{"formula": "Ti3Mo3Al2C4", "sg": "P3m1", "xc": "DFT-PBE", "formation energy [eV/atom]": -0.51}
{"formula": "CuGaSTe", "sg": "R3m, No. 160", "case": "-1% uniaxial strain along [0001]", "xc": "DFT-PBEsol", "lattice constant a [Å]": 3.977, "lattice constant c [Å]": 19.39, "density [g/cm³]": 5.493, "mean distance to the nearest neighbour [Å]": 2.341, "longest distance from S to its first shell of neighbours [Å]": 2.319, "mean transverse strain [%]": 0.210}
{"formula": "GeBiInSe4", "case": "ultrathin sheet", "xc": "DFT-PBEsol", "calculated smallest direct gap [eV]": 0.829}
{"formula": "Mg2SO", "sg": "P4/mmm, No. 123", "case": "-0.5% biaxial strain in the (001) plane", "xc": "HSE06@PBE", "calculated band gap [eV]": 4.65}
{"formula": "MoTiS2Se2", "sg": "P3m1, No. 156", "xc": "r2SCAN+rVV10", "remark": "doubtful", "density of states within about 0.2 eV of the Fermi level [states/eV per atom]": 0.148}
{"formula": "Cu6PAs", "sg": "P4/mmm, No. 123", "xc": "PET-OMAD-S (machine-learned potential)", "shear modulus (Hill average) [GPa]": 37.62, "Young's modulus (Hill average) [GPa]": 103.4, "elastic constant C11 [GPa]": 189.3, "elastic constant C12 [GPa]": 107.0, "elastic constant C13 [GPa]": 111.3, "elastic constant C33 [GPa]": 195.9}
{"formula": "hcp Ru", "case": "-3.6% biaxial strain in the (11-20) plane", "xc": "EAM (force field)", "remark": "without LO-TO splitting", "highest zone-center phonon frequency [cm-1]": 270}
{"formula": "InPS2Te2", "sg": "C2, No. 5", "case": "-1% biaxial strain in the (001) plane", "xc": "GW (G₀W₀@PBE)", "calculated band gap [eV]": 0.84}
{"formula": "PbZnSSe", "sg": "P3m1, No. 156", "xc": "AM05", "mean electron effective mass [m_e]": 0.60}
{"formula": "SiSn", "sg": "Fm-3m, No. 225", "xc": "DFT (r2SCAN)", "remark": "doubtful", "energy relative to the Amm2 structure [meV/atom]": -8.44}
{"formula": "Al4PAs3", "sg": "R3m", "xc": "DFT (LDA)", "volume [Å³/atom]": 22.0}
{"formula": "YLuSi2O7", "sg": "C2", "case": "+1.6% uniaxial strain along [001]", "xc": "DFT (LDA)", "calculated band gap [eV]": 4.65}
{"formula": "Be2SeSO2", "sg": "R3m, No. 160", "xc": "DFT (r2SCAN)", "density of states within about 0.2 eV of the Fermi level [states/eV per atom]": 0.123}
{"formula": "AlB5N6", "sg": "R32, No. 155", "xc": "PBE+D3(BJ)", "hole mass (harmonic mean over directions) [m_e]": 1.009}
{"formula": "TiRe12Mn4Ru12", "sg": "I-43m", "xc": "DFT-PBE", "lattice constant a [Å]": 9.505}
{"formula": "AuS", "sg": "F-43m, No. 216", "xc": "DFT-PBE", "bulk modulus [GPa]": 68}
{"formula": "PtSi", "sg": "F-43m, No. 216", "xc": "PET-OMat-S (machine-learned potential)", "shear modulus (Hill average) [GPa]": 2.85, "Young's modulus (Hill average) [GPa]": 8.50, "energy relative to the Pnma structure [meV/atom]": 248.7}
{"formula": "spinel CdCr2Se4", "sg": "Fd-3m", "case": "-2% uniaxial strain along [111]", "experimental value": "unstrained CdCr2Se4 (spinel, Fd-3m): a = 10.75 Å (298 K), density 5.675 g/cm³ (298 K)", "xc": "DFT-PBE", "lattice constant a [Å]": 10.84, "density [g/cm³]": 5.557, "mean distance to the nearest neighbour [Å]": 2.561, "shortest distance from Se to its first shell of neighbours [Å]": 2.546, "longest distance from Se to its first shell of neighbours [Å]": 2.642, "mean transverse strain [%]": 0.590}
{"formula": "InAlTe3", "sg": "P63/mmc, No. 194", "case": "at 2 GPa", "xc": "DFT-PBE", "remark": "doubtful", "density of states within about 0.2 eV of the Fermi level [states/eV per atom]": 0.126}
{"formula": "Sn2ZrTiO6", "sg": "P4/mmm", "xc": "LDA+U", "remark": "doubtful", "mean electron effective mass [m_e]": 0.88}
{"formula": "Ge8SSe7", "sg": "Pm, No. 6", "case": "+1.2% biaxial strain in the (001) plane", "xc": "DFT (LDA)", "energy relative to the unstrained cell [meV/atom]": 1.799, "mean in-plane stress, positive in tension [GPa]": 1.311}
{"formula": "TlGaPAs", "sg": "P3m1, No. 156", "xc": "PET-OMat-S (machine-learned potential)", "volume [Å³/atom]": 26.1}
{"formula": "Lu2Zn17", "sg": "R-3m, No. 166", "case": "+0.8% biaxial strain in the (0001) plane", "experimental value": "unstrained Lu2Zn17 (R-3m): volume 15.85 Å³/atom (diffraction)", "xc": "DFT (r2SCAN)", "volume [Å³/atom]": 15.3}
{"formula": "ZrTi3O8", "sg": "C222, No. 21", "xc": "DFT-PBE", "longest distance from O to its first shell of neighbours [Å]": 2.126}